First-principles data

## Ba2Bi2O2S3 (space group C2/m)
HSE12s results
mean atomic volume: 25 Å^3/atom

## ordered Mg₀.₂Cd₀.₂Hg₀.₆S (space group No. 160), -3% biaxial strain parallel to (101̄0)
PBEsol results
remark: doubtful: the gap is so narrow that the bands may be crossed or inverted
calculated direct gap E_g,dir: 0.058 eV

## TiRhPtAl (space group I-4m2)
r2SCAN results
remark: doubtful: the average over energy may be far from the value at the Fermi level itself, and can even change the other way
average DOS within approximately ±0.2 eV of the Fermi level: 0.327 states/eV per atom

## LaLuAg₂Cu₂Zn₆ (space group No. 44), +1.6% biaxial strain parallel to (010)
r2SCAN results
lowest Γ-point phonon frequency excluding acoustic modes (imaginary reported as negative): 48.88 1/cm

## Mn₂GeSe₄ (space group No. 65)
MACE-MPA-0 (machine-learned potential) results
remark: not the ground state; without LO-TO splitting
highest-frequency Γ mode without LO–TO splitting: 219 1/cm

## Al₃PAs₂ (space group No. 119)
PBEsol results
v_t (polycrystal): 3.561 km s⁻¹
elastic Debye temperature θ_D: 420.9 K

## Sc₂NiTl (space group No. 123)
AM05 results
mean atomic volume: 19 Å^3/atom

## coesite (SiO2) (space group C2/c), -1.2% biaxial strain in the (100) plane
BKS (force field) results
mean atomic volume: 11 Å^3/atom
expt.: unstrained SiO2 (C2/c): volume = 11.45 Å³/atom (diffraction)

## ordered In₀.₇₅Al₀.₂₅As₀.₅P₀.₅ (space group No. 156)
mBEEF results
calculated direct gap E_g,dir: 1.001 eV

## Mn2CoAl (space group F-43m), +3% biaxial strain in the (110) plane, other dimensions held
r2SCAN results
remark: doubtful: the run may have ended in a false, metastable or unconverged electronic or spin state; without LO-TO splitting
highest-frequency Γ mode without LO–TO splitting: 320 1/cm

## CuO (copper(II) oxide) (space group No. 131), +1.5% biaxial strain parallel to (100)
PET-MAD-S 1.6 (machine-learned potential) results
E_strained − E_unstrained: 5.061 meV/atom
half-trace of the in-plane stress tensor (compression negative): 5.021 GPa

## LuNiZn₄ (space group No. 187)
r2SCAN results
ρ: 8.962 g cm⁻³
average nearest-neighbour interatomic distance: 2.570 Å
unit-cell parameter a: 5.053 Å
lattice constant c: 4.149 Å
mean distance d_avg of the 18 nearest atoms from the Lu site: 3.152 Å

## PdCd (space group No. 221)
LAK results
calculated bandgap: 0.0 eV

## stannite Cu2ZnSiS4 (space group I-42m)
PET-OMAD-S (machine-learned potential) results
E_form: -0.6 eV atom⁻¹

## ordered In₀.₇₅Ga₀.₂₅Sb₀.₂₅As₀.₇₅ (space group No. 160)
r2SCAN+D3(BJ)-ATM results
remark: doubtful: the gap is so narrow that the bands may be crossed or inverted
calculated direct gap E_g,dir: 0.101 eV

## InAl₄BAs₆ (space group No. 156)
r2SCAN results
mean atomic volume: 22 Å^3/atom